DFT (PBEsol) predicts that wurtzite SiGe in P63mc (remark: without LO-TO splitting) has a maximum zone-center phonon frequency (no LO-TO splitting) of 404 cm^-1. Measurements on Si0.5Ge0.5 (diamond-type random alloy, Fd-3m) find a highest zone-centre phonon of 490 cm⁻¹ (film, 300 K, Raman scattering).
PET-MAD-S 1.6 (machine-learned potential) gives Zr2NbN3 in P-3m1 (-1% biaxial strain in the (0001) plane) a cell volume per atom of 11.6 Å³ per atom.
DFT (PBE) predicts that HfWS5 in I4mm has a N(E) within ~0.2 eV of E_F of 0.482 states/eV per atom.
r2SCAN meta-GGA gives BiFe2LaO6 in R3, rhombohedral ((0001) in-plane biaxial strain of -0.8%) a largest on-site spin moment of 3.919 μ_B, an E_strain of 1.708 meV atom⁻¹ and a half-trace of the in-plane stress tensor (compression negative) of -2.773 GPa.